At the TM level, a platinum substitutional on tantalum (site 2 of 2) in TaSe3 [#11] (1 out of 8) (remark: doubtful: it includes the strain energy of another functional's geometry) shows a substitution energy E_sub of 3.15 eV.

At the DFT-HSE06 level, a neutral Rh-on-Bi antisite in La5Rh2Bi [Fmmm] (32-atom cell) shows a calculated HOMO-LUMO gap of 0.000 eV.

According to DFT (LDA), Pt substituting for Au (site 2 of 4) in Au4AgCu2Sn5 [P3m1] (1 in 12) has a DOS near E_F (about ±0.4 eV) of 0.382 states/eV per atom.

According to DFT-r2SCAN, a tin substitutional on antimony in NaGeSb [#186] (1 out of 8) (remark: doubtful) has a substitution energy E_sub of 0.54 eV.

At the HSE06+D3(BJ) level, a titanium substitutional on vanadium in VTe2H [#160] (1 out of 13) shows a calculated widest DOS gap near the Fermi level E_F of 1.199 eV and a calculated HOMO-LUMO gap of 0.000 eV.

At the r²SCAN+SOC level, the NbTi8 (001) surface [#139] (8.0 Å thick) shows a DOS near E_F (about ±0.2 eV) of 1.833 states/eV per atom.

According to DFT-PBEsol, a neutral tin vacancy in SnPb3SSe3 [#38] (32-atom host supercell, chemical potentials taken from the elemental phases) has a ΔE_f of 1.58 eV.

According to DFT-HSE06, the B-Ta2O5 (001) surface (5.4 Å thick) has a calculated direct gap E_g,dir of 4.110 eV. Measurements on bulk Ta2O5 (Amm2) find a band gap of 4.0 eV (powder, diffuse reflectance).

According to PET-OMat-S (machine-learned potential), neutral antisite lanthanum on the manganese sublattice (site 1 of 3) in Mn3CuLa2Ge4 [#115] (30-atom host supercell, chemical potentials taken from the elemental phases) has a ΔE_f of 1.57 eV.

At the DFT-r2SCAN level, B19 MoRh [Pmma] shows a DOS near E_F (about ±0.2 eV) of 0.771 states/eV per atom and an average v_F of 5.245 10⁵ m/s.

According to r²SCAN+D3(BJ), a nanosheet of Sb2SeTe2 [#12] (1L nanosheet) has a cleaving energy of 0.32 J/m^2.

According to DFT-r2SCAN, Ga5N2P2As [Imm2] has an E_f of -0.34 eV atom⁻¹.

According to DFT-r2SCAN, a silicon substitutional on carbon in PbHf2C MAX phase (1 out of 8) has a DOS near E_F (about ±0.4 eV) of 0.377 states/eV per atom.

At the HSE12s level, Ag16SiGe [#12] (remark: doubtful: it includes the strain energy of another functional's geometry) shows a ΔE_mix vs. I4/mmm Ag8Ge and I4/mmm Ag8Si of 0.363 meV atom⁻¹.

According to MACE-MPA-0 (machine-learned potential), a sulfur substitutional on nitrogen (site 2 of 6) in AlIn2N3 [#156] (1 out of 18) has a substitution energy E_sub of 0.31 eV.

At the DFT (LDA) level, a neutral carbon interstitial defect in Cr5B2Ge [#140] (32-atom host supercell, chemical potentials taken from the elemental phases) (remark: doubtful: it includes the strain energy of another functional's geometry) shows a ΔE_f of 1.30 eV.